First-principles data

formula, space group, case, theory, remark, result, measured
La3CoPbO8, Cmcm, -, PBE+U, -, largest spin moment on one atom 3.000 μB, -
HfNbN2, P3m1, same cell size and shape as TiNbN2, PBE, -, density of states within about 0.2 eV of the Fermi level 0.640 states/eV per atom; mean Fermi velocity 3.035 10⁵ m/s, -
ordered In0.25Ga0.5Al0.25Sb, Pmm2, -, SevenNet-0 (machine-learned potential), -, lowest optical phonon at the zone centre (negative if imaginary) 40.61 cm⁻¹, -
ordered Cd0.5Zn0.5Ge2O5, Amm2, (001)-plane biaxial strain: -2.4%, PBEsol, -, volume 11.1 Å³/atom, -
ordered K0.5Li0.5TaO3, R3, uniaxial [0001] strain of +1%, PBEsol, -, lattice constant a 5.531 Å; lattice constant c 14.03 Å; density 6.753 g/cm³; mean distance to the nearest neighbour 2.016 Å; shortest distance from Ta to its first shell of neighbours 1.916 Å; longest distance from Ta to its first shell of neighbours 2.082 Å, -
cubic perovskite potassium niobate, -, (001)-plane biaxial strain: +2%, HSE06, -, calculated band gap 2.60 eV, -
PdAu6AgIn2, P3m1, -, PBE, -, lattice constant a 4.563 Å; lattice constant c 11.47 Å; density 13.05 g/cm³; mean distance to the nearest neighbour 2.759 Å; shortest distance from Pd to its first shell of neighbours 2.774 Å; longest distance from Pd to its first shell of neighbours 3.151 Å, -
ordered In0.5Ga0.5As0.5Sb0.5, Pmm2, -, RPBE, -, bulk modulus 42 GPa, -
LaRh3, R-3m, pressurized to 6 GPa, PBEsol, -, calculated band gap 0.00 eV, "LaRh3 (CeNi3 type, P63/mmc) at ambient pressure: band gap = 0 eV (a metal, no gap)"
ZrMoS4, P-6m2, (0001)-plane biaxial strain: -1.6%, LDA, -, volume 18.2 Å³/atom, -
spinel silicon nitride, -, (001)-plane biaxial strain: -0.5%, PBE, without LO-TO splitting, highest zone-center phonon 944 cm-1, "unstrained Si3N4 (beta, P63/m): highest zone-centre phonon = 1045 cm⁻¹ (ceramic, 300 K, micro-Raman)"
T1-phase sodium niobate, -, (001)-plane biaxial strain: -1.5%, PBEsol, -, longest distance from Nb to its first shell of neighbours 1.986 Å; strain normal to the (001) plane 0.728 %, -